| Crystal | Symmetry | System | Functional | Remark | WF [eV] | observed |
|---|---|---|---|---|---|---|
| RuNbO4 | Cmmm | (100) slab, 6.5 Å film | GGA-PBEsol | - | 5.06 | - |
| Ru2Al3 | I4/mmm | (001) slab, 14.4 Å film | GGA-PBE | - | 3.30 | - |
| anti-CdCl2-type yttrium hypocarbide | - | (11-20) slab, 3.6 Å film | r²SCAN | doubtful | 2.67 | Y2C (R-3m): work function = 2.9 eV (polycrystal, photoelectron spectroscopy) |
| HfRh3 | Pm-3m | (111) slab, 4.5 Å film | GGA-PBE | - | 4.56 | - |
| RuC2 | Pmmn | (100) slab, 5.1 Å film | optB88-vdW | doubtful: the cells may differ in a second way, such as a distortion that only some of them made, so their differences needn't come from the stated change | 4.84 | - |
| alpha-zirconium | - | (0001) slab, 15.4 Å film | GGA-PBEsol | - | 4.33 | Zr (α, P63/mmc): work function = 4.05 eV |
| Nb2C | - | (10-10) film, about 8 Å thick | GGA-PBEsol | - | 3.38 | - |
| Cu2GaAl2 | P3m1 | (11-20) slab, 8.2 Å film | rev-vdW-DF2 | - | 4.56 | - |